DFT results

As measured, SiS2 (I-42d) has a volume of 21.34 Å³/atom (diffraction). DFT-LDA gives tetragonal SiS2 [I-42d] a volume of 20.8 Å³/atom.

DFT (PBEsol) predicts that C5SnN8 [I-4, tetragonal] has a volume of 8.7 Å³/atom.

PET-OMAD-S (machine-learned potential) predicts that the Li-Na-Hg-Pb compound Li4Na2HgPb [P4/mmm, tetragonal] (+0.8% (001) biaxial strain) has a volume of 20.6 Å³/atom.

As measured, MnS (F-43m) has a volume of 21.95 Å³/atom (diffraction). PET-OMat-S (machine-learned potential) predicts that manganese sulfide (MnS) [Cmc2_1, orthorhombic] (remark: doubtful) has a volume of 22.6 Å³/atom.

DFT (PBE) predicts that hafnium niobium titanium carbide (Hf3NbTi2C6) [C2/m, monoclinic] (+1% (001) biaxial strain) has a volume of 11.7 Å³/atom.

DFT (PBEsol) predicts that Li2PbPBi [P4mm, tetragonal] has a volume of 23.8 Å³/atom.

Measurements on unstrained LaScO3 (Pnma) find a volume of 13.31 Å³/atom (diffraction). DFT (PBEsol) predicts that orthorhombic LaScO3 [Pnma] (+3% uniaxial strain along [001]) has a volume of 13.2 Å³/atom.

PBE+D3 predicts that C2GeSi [C2/m] (at 3 GPa) has a volume of 11.1 Å³/atom.

PET-OMat-S (machine-learned potential) predicts that lithium silver vanadium oxide (LiAgV2O4) [P2/m, monoclinic] has a volume of 12.5 Å³/atom.

MACE-MPA-0 (machine-learned potential) gives ordered Ga0.75Al0.25As0.75Sb0.25 [Cm, monoclinic] a volume of 25.0 Å³/atom.

DFT (PBEsol) predicts that GaSb-I (P = 3 GPa) has a volume of 27.1 Å³/atom.

DFT (PBE) predicts that ordered Na0.5Li0.5IrO2 [P2/m, monoclinic] has a volume of 10.9 Å³/atom.

Experiment gives NbRu2Al (Fm-3m) a volume of 14.43 Å³/atom (diffraction). DFT (PBE) gives the Nb-Ru-Al compound NbRu2Al [P4/mmm, tetragonal] a volume of 14.8 Å³/atom.

DFT-LDA gives Na2AlBC2 [P-6m2, hexagonal] a volume of 11.7 Å³/atom.

When TaVO5 (Pnma) at ambient pressure is measured, the volume is 16.19 Å³/atom (diffraction). DFT (PBE) gives TaVO5 [Pm] (at 6 GPa) a volume of 12.0 Å³/atom.

SCAN gives GaAlNAs [Pmm2, orthorhombic] a volume of 16.0 Å³/atom.